Experiment gives YLiO2 (P21/c) a volume of 12.87 Å³/atom (diffraction). YLiO2 [P63/mmc] was studied in MACE-MPA-0 (machine-learned potential), where its cell volume per atom equals 16 A^3/atom. Within GGA-PBEsol, TaRu intermetallic [Cmcm] is found to have an average DOS within approximately ±0.2 eV of the Fermi level of 0.648 states/eV per atom and a mean Fermi velocity ⟨vF⟩ of 4.107 10⁵ m/s. Within HSE06+D3, n-butane (C₄H₁₀) (-3.6% biaxial strain in the (001) plane) (remark: doubtful: two programs disagree under rVV10) is found to have a conduction-band effective mass of 2.18 m₀. Within GGA-PBEsol, MnMoF6 [P63/mmc] is found to have a cell volume per atom of 14 A^3/atom. CdAl₄Sb₄Se [R3m] (+2.4% uniaxial strain along [11-20]) was studied in r²SCAN, where its computed Eg equals 1.1 eV. Sc₂Au₂Cd₃ intermetallic [R-3m] (-1.2% biaxial strain in the (0001) plane) was studied in r²SCAN, where its strain perpendicular to the (0001) plane equals 0.909 %. GeSbTe3 [R3m] (+1.5% biaxial strain in the (0001) plane) was studied in rev-vdW-DF2, where its cell volume per atom equals 30 A^3/atom. Within PBEsol+DMFT, ScMnPd₄ intermetallic [F-43m] is found to have a maximum PM-phase persistent d-shell moment of 4.102 Bohr magnetons and a maximum short-time (τ = 0) d-shell moment of 4.160 Bohr magnetons. CaAgSn2 [P4/nmm] was studied in GGA-PBEsol, where its cell volume per atom equals 24 A^3/atom. Within MS2, Ti₆CdSn intermetallic [Pmm2] is found to have an average DOS within approximately ±0.2 eV of the Fermi level of 0.887 states/eV per atom. C₆H₁₀Cl₄N₄Pt [P-1] (at 0.5 GPa) was studied in r2SCAN+D3(BJ) (remark: doubtful), where its direction-averaged hole mass mh (harmonic mean) equals 4.313 m₀. Within SevenNet-l3i5 (machine-learned potential), the nickel copper germanide NiCu₆Ge [P-6m2] is found to have a lowest zone-center optical phonon frequency (negative if imaginary) of 88.53 cm⁻¹. Within GGA-PBEsol, CsSnSb [P63mc] is found to have a ΘD (elastic) of 153.1 K. Within r2SCAN+D3(BJ), C₁₀H₄P₂S₂ [P2₁/c] is found to have a mean bond length between the P site and its 2 nearest neighbours of 1.798 Å. Within HSE06+BSE, NaSr4Ta3O12 [Im-3m] is found to have an EB of the lowest-lying direct exciton of 1.004 eV, an EX (lowest bright state) of 3.942 eV and a n_BSE(589 nm) of 2.095. Measurements on Na2Ge4O9 (P63/m) find a density of 4.41 g/cm³ (single crystal, 300 K). Na₂Ge₄O₉ [Pca2₁] was studied in HSE, where its ρ_calc equals 4.309 g cm⁻³, its mean NN distance equals 1.815 Å, its a equals 16.26 Å, its b-axis lattice constant equals 4.775 Å, its c lattice constant equals 9.540 Å and its average distance from the Na site to its first coordination shell equals 2.265 Å. Sc₄GeTe₃ [Cmmm] (Immm order with 42% unlike pairs) was studied in MACE-MPA-0 (machine-learned potential), where its cell volume per atom equals 25 A^3/atom. Within HSE, Ca2SnPbAsP [P4mm] (+3% biaxial strain in the (001) plane) is found to have an average DOS within approximately ±0.2 eV of the Fermi level of 0.224 states/eV per atom, a strain energy per atom of 17.07 meV/atom and an avg. in-plane stress (+ = tension) of 3.037 GPa. TaVPd intermetallic [P4mm] was studied in DFT-LDA, where its average DOS within approximately ±0.2 eV of the Fermi level equals 0.915 states/eV per atom. Y2Co4Si3P [P4mm] (-2% uniaxial strain along [110]) was studied in PBEsol+DMFT, where its maximum PM-phase persistent d-shell moment equals 0.266 Bohr magnetons, its maximum short-time (τ = 0) d-shell moment equals 1.380 Bohr magnetons and its quasiparticle mass renormalization equals 1.380. Hg₃HfSe₂Br₆ [P2₁/c] was studied in CAM-B3LYP, where its computed Eg equals 5.8 eV. Within HSE03+SOC, Zr₄Ta₂SiC₄ [C2/m] (at 2 GPa) is found to have an average DOS within approximately ±0.4 eV of the Fermi level of 0.286 states/eV per atom. Within GGA-PBEsol, La₃Pd₄Cu₄ intermetallic [Immm] is found to have an average DOS within approximately ±0.4 eV of the Fermi level of 0.455 states/eV per atom, a G_VRH of 27.16 GPa, a Young's modulus E in the Hill approximation of 74.71 GPa, a Poisson's ratio from the Hill-averaged bulk and shear moduli of 0.375, a polycrystalline longitudinal elastic wave velocity vl of 3.935 km/s and a speed of sound (shear waves, polycrystal) of 1.758 km/s. Within WC, CsIBr₂ [P6₃/mmc] is found to have a stiffness matrix element C44 of -0.33 GPa. ScLaRu2O6 [C2/m] was studied in GGA-PBEsol, where its formation energy per atom equals -1.9 eV atom⁻¹. A two-dimensional (2D) nanosheet of niobium molybdenum telluride NbMoTe₄ was studied in r²SCAN, where its mean NN distance equals 2.773 Å, its vertical distance between the top and bottom atoms equals 4.231 Å, its a equals 3.369 Å, its b-axis lattice constant equals 6.564 Å and its mean bond length between the Nb site and its 8 nearest neighbours equals 2.863 Å. Within rVV10, C32H30O8S2 [P-1] (at 0.5 GPa) (remark: doubtful: the k-points may have missed a band edge, or a crossing of bands) is found to have a conduction-band effective mass of 4.06 m₀. TiMoCo₅Pt intermetallic [Pmm2] was studied in PET-OMat-S (machine-learned potential), where its G_VRH equals 122.5 GPa, its Young's modulus E in the Hill approximation equals 306.1 GPa, its Poisson's ratio from the Hill-averaged bulk and shear moduli equals 0.249, its polycrystalline longitudinal elastic wave velocity vl equals 5.821 km/s, its speed of sound (shear waves, polycrystal) equals 3.364 km/s and its ΘD (elastic) equals 483.6 K. the manganese telluride MnTe₂ [Cmce] (+0.8% biaxial strain in the (001) plane) was studied in PBEsol+DMFT, where its computed Eg equals 0.0 eV. Within rev-vdW-DF2, the vanadium chromium germanide V₆CrGe [Pm-3] (at 3 GPa) is found to have an average DOS within approximately ±0.2 eV of the Fermi level of 0.842 states/eV per atom. MnAu₂Sn intermetallic [Fm-3m] (-0.75% uniaxial strain along [111]) was studied in MS1, where its computed Eg equals 0.0 eV. Y4SiGeTe2 [P2/m] was studied in GGA-PBEsol, where its average DOS within approximately ±0.4 eV of the Fermi level equals 0.249 states/eV per atom.